DFT results

rev-vdW-DF2 predicts that hexagonal B2NAs (P-6m2) (remark: without LO-TO splitting) has a top zone-centre optical mode of 1187 cm⁻¹.
DFT (PBE) predicts that antifluorite sodium oxide (remark: without LO-TO splitting) has a top zone-centre optical mode of 268 cm⁻¹.
DFT (LDA) predicts that tetragonal intermetallic TaIrCo2 (P4/mmm) (remark: without LO-TO splitting) has a top zone-centre optical mode of 251 cm⁻¹.
Measurements on unstrained InSb (zinc blende, F-43m) find a highest zone-centre phonon of 180 cm⁻¹ (Raman spectroscopy). PBE+D3 gives wurtzite indium antimonide (+0.8% uniaxial strain along [1-100]) (remark: without LO-TO splitting) a top zone-centre optical mode of 174 cm⁻¹.
DFT (PBEsol) predicts that hexagonal barium hydride (remark: without LO-TO splitting) has a top zone-centre optical mode of 959 cm⁻¹.
DFT (r2SCAN) gives TaGe (F-43m) (remark: without LO-TO splitting) a top zone-centre optical mode of 243 cm⁻¹.
Stillinger-Weber (force field) predicts that tetragonal CdHgTe2 (cadmium mercury telluride) (P-4m2) (+2% uniaxial strain along [100]) (remark: without LO-TO splitting) has a top zone-centre optical mode of 192 cm⁻¹.
When CaS (Fm-3m) is measured, the highest zone-centre phonon is 229 cm⁻¹ (single crystal, infrared reflection). DFT (PBEsol) predicts that rock-salt calcium sulfide (Fm-3m) (remark: without LO-TO splitting) has a top zone-centre optical mode of 230 cm⁻¹.
Experimentally, unstrained PbS (Fm-3m) has a highest zone-centre phonon of 65 cm⁻¹ (at 300 K). revPBE gives galena (lead sulfide) (Fm-3m) (+2.4% uniaxial strain along [001], other dimensions held) (remark: doubtful: the differences between the cells may be largely numerical noise or rounding; without LO-TO splitting) a top zone-centre optical mode of 58 cm⁻¹.
Experiment gives SrSe (Fm-3m) a zone-centre TO phonon of 141 cm⁻¹. MACE-MPA-0 (machine-learned potential) gives rock-salt SrSe (Fm-3m) (remark: without LO-TO splitting) a top zone-centre optical mode of 128 cm⁻¹.
PET-MAD-S 1.6 (machine-learned potential) gives Be2Cd2SeTe3 (R3m) (remark: without LO-TO splitting) a top zone-centre optical mode of 516 cm⁻¹.
SevenNet-l3i5 (machine-learned potential) gives monoclinic intermetallic Ru3Rh2 (C2/m) (remark: without LO-TO splitting) a top zone-centre optical mode of 247 cm⁻¹.
DFT (PBEsol) gives monoclinic GeSi2 (C2/m) (+3% biaxial strain in the (001) plane, other dimensions held) (remark: without LO-TO splitting) a top zone-centre optical mode of 464 cm⁻¹.
PET-MAD-S 1.6 (machine-learned potential) predicts that orthorhombic KCuAgI3 (potassium copper silver iodide) (Pmm2) (remark: without LO-TO splitting) has a top zone-centre optical mode of 137 cm⁻¹.
SevenNet-0 (machine-learned potential) predicts that rhombohedral intermetallic Hf3Au4 (R-3) (remark: without LO-TO splitting) has a top zone-centre optical mode of 138 cm⁻¹.
SevenNet-0 (machine-learned potential) gives rhombohedral RuNb3O8 (ruthenium niobium oxide) (R-3) (remark: without LO-TO splitting) a top zone-centre optical mode of 516 cm⁻¹.